Calculations on LiPN2 (I-42d) with r²SCAN+rVV10 yield a magnetization M of 0.00 Bohr magnetons per atom.

With DFT (r2SCAN), we obtain for AgHg6InSi4O4F24 (C2, monoclinic) a formation enthalpy of -2.36 eV/atom.

With PBEsol+DMFT at 600 K with a fixed double counting, paramagnetic, we obtain for Mn2Fe3Al3 (Immm, orthorhombic) a DMFT gap in the paramagnetic phase of 0.0 eV, a largest unscreened (instantaneous) local moment along one axis within DMFT of 3.18 Bohr magnetons and a largest long-lived local moment along one axis in paramagnetic DMFT of 2.80 Bohr magnetons.

Calculations on MoMn2B4 (Immm, orthorhombic) with DFT (r2SCAN) yield a shear modulus G of 205 GPa and an elastic modulus of 488 GPa.

In experiments on CrTa2O6 (P21/c), the volume is 11.64 Å³/atom (diffraction). Calculations on CrTa2O6 (P21/c, monoclinic) with r²SCAN+U yield a mean atomic volume of 11.6 Å3/atom.

With HSEsol, we obtain for Ca2AlAsO6 (P21/c, monoclinic) a formation enthalpy of -2.67 eV/atom.

With DFT (r2SCAN), we obtain for RbTlO2 (I-42d, tetragonal) a mean atomic volume of 20.1 Å3/atom.

With r²SCAN+rVV10, we obtain for LiScCrAs2 (Pnma, orthorhombic) a formation enthalpy of -0.80 eV/atom.

With DFT (r2SCAN), we obtain for SnRu7O16 (Cmmm, orthorhombic) a formation enthalpy of -1.25 eV/atom.

Calculations on MoCuSi2 (C2/c) with DFT (r2SCAN) yield a formation enthalpy of -0.30 eV/atom.

With r²SCAN+rVV10, we obtain for the MgMo3Co4Ge4(001) surface (I-42m, tetragonal) (spin-paired calculation) a surface energy σ of 2.81 J/m².

With PBEsol+DMFT at 600 K with a fixed double counting, paramagnetic, we obtain for Lu2V3Ge4 (Pnma, orthorhombic) (double counting: fixed, bands: pbesol, kelvin: 600) a DMFT gap in the paramagnetic phase of 0.0 eV, an effective mass enhancement from dynamical mean-field theory of 1.36, a Sommerfeld constant per formula unit calculated within DMFT of 15.7 mJ/(mol K²), a largest long-lived local moment along one axis in paramagnetic DMFT of 0.38 Bohr magnetons and a largest unscreened (instantaneous) local moment along one axis within DMFT of 1.99 Bohr magnetons.